Computed values

[PBEsol] RhNiZn2 (P4/mmm) (remark: without LO-TO splitting): highest zone-center phonon frequency = 280 cm⁻¹
[PET-MAD-S 1.6 (machine-learned potential)] TaNbV2C3 (R3m): shear modulus (Hill average) = 119.5 GPa, Young's modulus (Hill average) = 303.1 GPa, elastic constant C11 = 425.6 GPa, elastic constant C12 = 117.4 GPa, elastic constant C13 = 122.0 GPa, elastic constant C33 = 387.7 GPa
[PBEsol] RbAg2YCl6 (R-3) (remark: without LO-TO splitting): highest zone-center phonon frequency = 251 cm⁻¹
[r2SCAN] chalcopyrite cadmium germanium phosphide (I-42d, tetragonal): shear modulus (Hill average) = 39.22 GPa, Young's modulus (Hill average) = 100.1 GPa, elastic constant C11 = 113.5 GPa, elastic constant C12 = 53.98 GPa, elastic constant C13 = 58.59 GPa, elastic constant C33 = 100.6 GPa
[HSE06] ordered Ti0.5Hf0.5 (Pmma, orthorhombic) (remark: doubtful: it includes the strain energy of another functional's geometry): formation energy = 0.0 eV per atom
[HSE06] In4Al3GaO12 (P-1, triclinic) (remark: without LO-TO splitting): highest zone-center phonon frequency = 710 cm⁻¹
[PBEsol] In2GaAlO6 (P-6m2, hexagonal): volume = 11 Å³ per atom
[r2SCAN] cubic barium zirconate, +1% uniaxial deformation along [001]: static dielectric constant = 60 [measured: unstrained BaZrO3 (perovskite, Pm-3m): static permittivity 43 (298 K)]
[PET-OMAD-S+D3(BJ) (machine-learned potential)] CdZn2HgSeTe3 (Cm), +1% biaxial strain in the (001) plane: lowest optical phonon at the zone centre (negative if imaginary) = 19.58 cm⁻¹
[B3LYP] LaRhTe (F-43m, cubic): calculated smallest direct gap = 1.966 eV
[r2SCAN] Fe6Co3SiGe2 (C2/m, monoclinic): mean distance from Ge to its 12 nearest neighbours = 2.573 Å, mean distance from Si to its 12 nearest neighbours = 2.551 Å
[MACE-MPA-0+D3(BJ) (machine-learned potential)] Sr3SiO (Imma, orthorhombic): bulk modulus = 56 GPa
[rVV10] H2SeCl (P1, triclinic), at 8 GPa: lattice constant a = 3.517 Å, lattice constant b = 5.492 Å, lattice constant c = 6.527 Å, density = 3.498 g/cm³, mean distance to the nearest neighbour = 1.424 Å, shortest distance from Cl to its first shell of neighbours = 1.356 Å
[HSE06+D3(BJ)] platinum diselenide (PtSe2) (R-3m, rhombohedral): volume = 21 Å³ per atom [measured: PtSe2 (P-3m1): volume 20.18 Å³/atom (diffraction)]
[HSE06] ZrV2B6 (P6/mmm, hexagonal): calculated band gap = 0.0 eV
[GFN1-xTB (tight binding)] B2NP (I-42d, tetragonal), under biaxial strain of -3.6% in the (001) plane, other dimensions fixed: calculated smallest direct gap = 3.314 eV
[r2SCAN] SrCaPb2O6 (Pmc21) (remark: doubtful): static dielectric constant = 29
[MACE-MPA-0 (machine-learned potential)] ZrGaAl2 (I4/mmm), at 10 GPa: lowest optical phonon at the zone centre (negative if imaginary) = 94.74 cm⁻¹
[LDA (VWN)] PdAuIn2 (Fm-3m), on the lattice of PdNiIn2: density of states within about 0.2 eV of the Fermi level = 0.219 states/eV per atom, mean Fermi velocity = 12.21 10⁵ m/s
[PBEsol] ScHfZr3 (Cm, monoclinic), (001) biaxial strain, ε = +2.4%: density of states within about 0.2 eV of the Fermi level = 1.498 states/eV per atom, energy relative to the unstrained cell = 10.57 meV/atom, mean in-plane stress, positive in tension = 2.957 GPa
[MACE-MPA-0 (machine-learned potential)] Mg2Hg5S7 (R3m, rhombohedral): formation energy = -0.5 eV per atom
[r2SCAN] Ga4Bi2AsSb (P3m1, trigonal): volume = 29 Å³ per atom
[HSE06] KNaMgTe2 (I-4m2): calculated smallest direct gap = 2.637 eV
[HSE06] SrAuSb (Amm2, orthorhombic): volume = 29 Å³ per atom [measured: SrAuSb (P63/mmc): volume 27.40 Å³/atom (diffraction)]